Simulation summary

monoclinic NiPtP6 (space group #12) by r2SCAN meta-GGA → V/N 15.9 A^3/atom
monoclinic PdPtBi2Sb2 (space group #4) by r2SCAN meta-GGA → V/N 24.5 A^3/atom
LiLa2CuO2Se2 (space group P-4m2) by r2SCAN meta-GGA → V/N 18.4 A^3/atom
trigonal Sr8Mn7VSe8O48 (space group #149) by r2SCAN+U → V/N 12.6 A^3/atom
hexagonal Ir6In2SnB3 (space group #189), without spin polarization by r2SCAN meta-GGA → V/N 15.0 A^3/atom
LaNb2O6 (space group Pmma) by r2SCAN meta-GGA → V/N 13.8 A^3/atom
cubic Cd3ZnO4 (space group #215) by HSE06 hybrid DFT → V/N 15.1 A^3/atom
triclinic Zn16Ge15BiSb31Se (space group #1) by HSEsol → V/N 27.9 A^3/atom
triclinic Na2Ag2GaAl3O8 (space group #1) by HSE06 hybrid DFT → V/N 12.8 A^3/atom
orthorhombic Ga3SeS2 (space group #63) by HSE06 hybrid DFT → V/N 25.6 A^3/atom
orthorhombic Bi2CoIrSe2 (space group #19) by r2SCAN+rVV10 → V/N 20.4 A^3/atom
orthorhombic ScTiNiSi2 (space group #59) by r2SCAN meta-GGA → V/N 14.9 A^3/atom
trigonal Bi6Zn2Te4Se2S5 (space group #164) by r2SCAN+rVV10 → V/N 28.3 A^3/atom
rhombohedral Li23Zr12N23 (space group #146) by r2SCAN meta-GGA → V/N 10.5 A^3/atom
RbLiBa2Th4CO3F12 (space group Cmme) by r2SCAN+rVV10 → V/N 15.2 A^3/atom
monoclinic Li2YSiN3 (space group #12) by r2SCAN meta-GGA → V/N 11.7 A^3/atom
HgZn3Si21P3 (space group P-31m) by r2SCAN+rVV10 → V/N 21.1 A^3/atom
tetragonal NaCa5Cr4Si5O20(AsO4) (space group #120) by r2SCAN+U → V/N 10.9 A^3/atom
orthorhombic CsMgAlS3 (space group #20), without spin polarization by r2SCAN+rVV10 → V/N 27.8 A^3/atom
La3CuO (space group Cmcm) by r2SCAN meta-GGA → V/N 24.4 A^3/atom
orthorhombic CsGeOF (space group #33) by HSE06 hybrid DFT → V/N 26.3 A^3/atom
monoclinic CoBi3 (space group #14) by r2SCAN meta-GGA → V/N 27.9 A^3/atom
monoclinic MnIn(PO4)2 (space group #12) by r2SCAN+U → V/N 11.5 A^3/atom
monoclinic Li3Zn2SbO6 (space group #12) by r2SCAN+rVV10 → V/N 9.5 A^3/atom
tetragonal HfTiGe2SbTe (space group #129) by r2SCAN+rVV10 → V/N 19.9 A^3/atom
AgSbO3 (space group Cmce) by SCAN → V/N 14.1 A^3/atom [experiment: AgSbO3 (Fd-3m): volume = 13.44 Å³/atom (298 K, diffraction)]
monoclinic Ti3TaC4 (space group #12) by r2SCAN meta-GGA → V/N 10.4 A^3/atom
rhombohedral K3TlLa4Se8 (space group #166) by r2SCAN+rVV10 → V/N 31.8 A^3/atom
triclinic (As2H4)(H2S)6(As4S4)4 (space group #2) by r2SCAN+rVV10 → V/N 21.4 A^3/atom
cubic BaNbO3 by r2SCAN meta-GGA → V/N 13.8 A^3/atom [experiment: volume = 13.18 Å³/atom (diffraction)]
triclinic TlGe23Si11O68(AsO4) (space group #1) by r2SCAN meta-GGA → V/N 15.1 A^3/atom
orthorhombic Cu3SeBr2 (space group #44) by r2SCAN meta-GGA → V/N 22.0 A^3/atom